## SrGe2O5 [P-1], neutral Ge vacancy (site 3 of 3), 48-atom cell
r2SCAN+rVV10 results
net spin moment of the cell: 2 μB
largest spin moment on one atom: 0.703 μB

## LiFeSi₂O₆ [C2/c, #15], (110) face, 12.6 Å film
HSE results
remark: not the ground state
ionization potential: 8.16 eV

## MgZnSSe [R3m], (11-20) surface, 6.0 Å film
r²SCAN results
electron affinity: 3.08 eV

## Au₅Zn₂Al₂ [C2/m, #12], (001) face, 5.2 Å film
HSE results
remark: doubtful: it includes the strain energy of another functional's geometry
surface energy: 0.62 J/m²

## BeV2O6 [C2], neutral Be interstitial, 36-atom cell, from the pure elements
HSE results
defect formation energy: -4.04 eV

## WMo₃Se₈ [P6̄m2, #187], chlorine-on-selenium substitution (Cl(Se)) (site 2 of 4), 12.5% Cl
TM results
remark: doubtful: the moment doesn't fit the electron count, so bands are partly filled on this k-mesh
net spin moment of the cell: 0.815 μB
largest spin moment on one atom: 0.653 μB

## HfSn₂S₄Se₂ [C2/m, #12], ultrathin sheet, 1 layer
r2SCAN+D3(BJ) results
mean distance to the nearest neighbour: 2.595 Å
height between the outermost atoms: 3.258 Å
lattice constant a: 3.703 Å
lattice constant b: 19.22 Å

## BaSrGe2 [Pmc21], (010) surface, 18.8 Å film
PBEsol+D3(BJ) results
density of states within about 0.2 eV of the Fermi level: 0.611 states/eV per atom

## In₆Ga₂Bi [C2/m, #12], (100) face, 9.6 Å film
HSE results
theoretical band gap: 0.00 eV

## Ti₇Ni₆ [R3̄m, #166], (101̄1) face, 4.1 Å film
GGA-PBEsol results
density of states within about 0.2 eV of the Fermi level: 1.646 states/eV per atom

## Ba₂In₃Bi₂ [C2/m, #12], (100) face, 11.5 Å film
HSE results
remark: doubtful: it includes the strain energy of another functional's geometry
surface energy: 0.37 J/m²

## TiGeTe₄, ultrathin sheet
HSEsol+SOC results
ionization potential: 4.92 eV

## Ir₈Pd [I4/mmm, #139], (100) face, 8.1 Å film
MS1 results
density of states within about 0.2 eV of the Fermi level: 1.202 states/eV per atom

## KAuCdS2 [P2/c], (010) surface, 21.4 Å film
r²SCAN results
theoretical smallest direct gap: 2.617 eV

## Zr3S4Se2 [P-3m1], neutral S vacancy (site 1 of 2), 36-atom cell
LDA results
remark: doubtful: the moment doesn't fit the electron count, so bands are partly filled on this k-mesh
theoretical gap between filled and empty levels: 0.000 eV

## La₅Ni₂Al [Fmmm, #69]
LDA results
density of states within about 0.4 eV of the Fermi level: 1.103 states/eV per atom

## In₄Ga₂PAs₅ [C2, #5], neutral vacant indium site (Va(In)) (next to 4 As), 36-atom cell, from the pure elements
PET-OMAD-S (machine-learned potential) results
defect formation energy: 2.86 eV

## post-perovskite magnesium metagermanate, iron-on-germanium substitution (Fe(Ge)), 25% Fe
LC-ωPBE results
remark: doubtful: the run may have ended in a false, metastable or unconverged electronic or spin state
theoretical widest gap near the Fermi level: 8.685 eV
theoretical gap between filled and empty levels: 8.685 eV
net spin moment of the cell: 2 μB
largest spin moment on one atom: 1.804 μB
experiment: undoped MgGeO3 (Pbca): optical gap 5.68 eV (polycrystal, 295 K, diffuse reflectance)

## Fe₂HfF₈ [I4̄2m, #121], (110) face, 10.4 Å film
PBEsol+U results
theoretical band gap: 2.32 eV

## Na₃BrI₂ [Immm, #71], (100) face, 11.0 Å film
GGA-PBEsol results
ionization potential: 5.65 eV

## ZrAg₂ [I4/mmm, #139], (100) face, 5.3 Å film
HSE results
work function: 3.95 eV

## KICl₂ (potassium dichloroiodate) [C2/c, #15], (001) face, 8.7 Å film
HSE results
theoretical smallest direct gap: 3.773 eV

## Ca₂Cu₄Si₃P [P4mm, #99]
HSE12s results
density of states within about 0.4 eV of the Fermi level: 0.202 states/eV per atom

## MnFe2Si [Fm-3m]
vdW-DF-cx results
density of states within about 0.4 eV of the Fermi level: 0.825 states/eV per atom
spin polarisation near the Fermi level: 84.71 %
largest spin moment on one atom: 2.418 μB

## RuCo₂Ni₃Al₆ [Pmm2, #25], manganese-on-nickel substitution (Mn(Ni)) (next to 8 Al, 5 Ni and 1 Ru), 1 in 6
r²SCAN results
substitution energy: 0.89 eV

## chalcopyrite CuBSe₂, (110) face, 7.4 Å film
HSE results
theoretical band gap: 2.23 eV

## TlFeBr₄ [Pnna, #52], (001) face, 10.1 Å film
HISS results
remark: not the ground state
largest spin moment on one atom: 4.080 μB

## Sr₂Cu₄ZnSi₃ [P4̄m2, #115], neutral vacant silicon site (Va(Si)) (5-fold site), 30-atom cell, from the pure elements
SevenNet-l3i5 (machine-learned potential) results
defect formation energy: 1.31 eV

## L12 VCo₃, hafnium-on-vanadium substitution (Hf(V)), 1 in 8
BLYP results
remark: doubtful: it includes the strain energy of another functional's geometry
substitution energy: -0.20 eV

## Rh3Sn [I4/mmm], (100) surface, 7.9 Å film
GGA-PBEsol results
surface energy: 1.97 J/m²

## Ti4Cu2O [Fd-3m], Ge substituting for Cu, 1 in 8
LDA results
density of states within about 0.4 eV of the Fermi level: 0.899 states/eV per atom
net spin moment of the cell: 0.009 μB
largest spin moment on one atom: 0.001 μB

## Zr₂O [P3̄m1, #164], (112̄0) face, 4.9 Å film
r²SCAN results
work function: 3.11 eV